Computed values

| compound | space group | system | method | remark | result | experimental value |
|---|---|---|---|---|---|---|
| AuSbS₂ | P1̄ | neutral Sb-site vacancy (V(Sb)), 32-atom cell | r2SCAN+D3(BJ)-ATM | - | total magnetization of the cell 1 μB; maximum atom-resolved spin moment 0.227 μB | - |
| Sr₂Ag₃In₆(101̄0) | P6̄2m | 14.6 Å film | HSE06 | - | WF 3.33 eV | - |
| BiTaO4 | Cm | (010) surface, 5.9 Å film | HISS | - | computed direct band gap 5.360 eV | bulk BiTaO4 (P-1): band gap 3.06 eV (powder, UV-vis diffuse reflectance) |
| RbGdTe₄(100) | P4/nbm | 6.8 Å film | PBEsol | - | surface energy σ 0.42 J m-2 | - |
| Hf₂Zr₂NbS₁₀ | P3̄m1 | neutral Zr-site vacancy (V(Zr)), 45-atom cell, from the pure elements | r2SCAN+SOC | doubtful: it includes the strain energy of another functional's geometry | formation energy E_f 7.55 eV | - |
| Fe₆Co(112̄0) | R3̄ | 15.7 Å film | MACE-MPA-0 (machine-learned potential) | - | surface energy σ 2.76 J m-2 | - |
| Sr3Cu2AgZn3 | P-62c | - | r²SCAN | doubtful: the cell and its end members may not have kept one structure | formation energy referenced to the P6̄2m phases of SrAgZn and SrCuZn -1.249 meV atom⁻¹ | - |
| Ti₄AuZnC₂ | P6̄m2 | substitutional Al impurity at the Zn site (Al(Zn)), 1 in 4 | r²SCAN | - | density of states within about 0.4 eV of the Fermi energy 0.614 states/eV per atom | - |